Formula, Space group, Case, Functional, Remark, Result, experiment
Sn, I4/mmm, -, PW91, doubtful, c44 16.60 GPa; Poisson's ratio (Hill) 0.296; calculated Vickers hardness (empirical relation) 2.405 GPa; v_L (polycrystal) 3.295 km s⁻¹; isotropic aggregate V_S 1.774 km s⁻¹; θ_D^el 174.0 K, "Sn (I41/amd): Poisson's ratio = 0.34 (polycrystal, rolled), Vickers hardness = 0.0696 GPa (polycrystal, load 0.49 N, Vickers microhardness), longitudinal speed of sound = 3380 m/s (293 K), transverse speed of sound = 1.67 km/s (polycrystal, 295 K), Debye temperature = 200 K (calorimetric, limit T to 0 K)"
Y3Al2, P42/mnm, "+2.4% uniaxial strain along [001], other dimensions held", LDA, -, electronic density of states near the Fermi level (within about 0.4 eV) 1.170 states/eV per atom; ΔE vs. the undeformed cell 4.235 meV per atom; uniaxial tensile stress (negative in compression) 2.282 GPa, -
InGaO3, R-3, +0.8% biaxial strain in the (0001) plane, PBEsol, -, CBM effective mass 0.17 m0, -
Sb2STe2, R3m, +0.75% biaxial strain in the (0001) plane, PBE+D3(BJ), -, volume per atom 28.6 Å3/atom, -
diopside (CaMgSi2O6), C2/c, "+2% biaxial strain in the (001) plane, other dimensions held", PBEsol, -, directional harmonic mean hole mass ⟨1/m_h*⟩⁻¹ 1.937 m0; ΔE vs. the undeformed cell 6.015 meV per atom; average in-plane stress (tensile positive) 4.568 GPa, -
Ca2NH, P-3m1, -3% uniaxial strain along [0001], PBEsol, -, "lowest zone-center optical phonon frequency (negative if imaginary) 186.9 cm^-1; orientationally averaged electronic relative permittivity ε_r,∞ 5.774", -
ZrSn2S2Se4, P3m1, on the lattice of TiSn2S2Se4, rev-vdW-DF2, -, average nearest-neighbor distance 2.659 angstrom; mean bond length between the Zr site and its 6 nearest neighbours 2.682 angstrom, -
InGaAl2O6, R3, -, MACE-MPA-0 (machine-learned potential), without LO-TO splitting, highest Γ-point phonon frequency 666 cm^-1, -
Cd2Sn2AsP3, Fmm2, -, PBE, -, total-energy difference E − E(ordered C2) 21.95 meV per atom, -
LuTbMn4, F-43m, -, PBEsol, -, electronic density of states near the Fermi level (within about 0.2 eV) 2.030 states/eV per atom; DOS spin polarization near E_F -57.05 %; largest local magnetic moment (spin contribution) 5.999 Bohr magnetons, -
Ga4SbAs3, P-43m, +1.5% uniaxial strain along [110], PBEsol, -, ΔE vs. the undeformed cell 1.464 meV per atom; uniaxial tensile stress (negative in compression) 1.428 GPa, -
zinc-blende MgTe, -, -, PBE, -, volume per atom 34.4 Å3/atom, MgTe (P63mc): volume = 32.42 Å³/atom (diffraction)
NbV3O8, C2/m, -, LDA, doubtful: it includes the strain energy of another functional's geometry, enthalpy of formation -2.75 eV per atom, -
PbO, Fm-3m, -, rev-vdW-DF2, -, volume per atom 17.8 Å3/atom, "PbO (P4/nmm): volume = 19.83 Å³/atom (295 K, diffraction)"
MnFe3, R-3m, -1% biaxial strain in the (11-20) plane, PBEsol, -, electronic density of states near the Fermi level (within about 0.2 eV) 1.139 states/eV per atom; mean Fermi speed 2.802 10⁵ m/s; DOS spin polarization near E_F 47.03 %; largest local magnetic moment (spin contribution) 2.024 Bohr magnetons; average in-plane stress (tensile positive) -4.948 GPa, -
Cu2SbBi, P-6m2, -, PET-OMat-S (machine-learned potential), without LO-TO splitting, highest Γ-point phonon frequency 193 cm^-1, -